Calculated properties

trigonal VNbCN(11-20) slab (space group P3m1), 4.4 Å thick; PBE; WF: 3.89 eV
Ca2N (space group R-3m), (11-20) surface, 8.9 Å film; PBE; WF: 1.25 eV; vs experimental value: Ca2N (R-3m): work function = 2.6 eV (photoemission)
B1 HfC(001) slab, 13.9 Å thick; r²SCAN+SOC; WF: 4.08 eV; vs experimental value: HfC (Fm-3m): work function = 3.4 eV
rutile WO2 (space group P42/mnm), (100) surface, 7.5 Å film; AM05; WF: 5.91 eV; vs experimental value: WO2 (P21/c): work function = 4.95 eV
Th2S3-type Ti2O3(100) slab, 7.8 Å thick; LAK; WF: 4.41 eV; vs experimental value: Ti2O3 (R-3c): work function = 3.9 eV (single crystal, (10-12) face, UHV cleaved)
rhombohedral TaRu(11-20) slab (space group R-3m), 5.8 Å thick; PBEsol; WF: 4.12 eV
monoclinic Fe3Ni2(100) slab (space group C2/m), 11.6 Å thick; PBEsol; WF: 4.44 eV
orthorhombic TiW2(100) slab (space group Fmmm), 4.8 Å thick; PBE; WF: 3.63 eV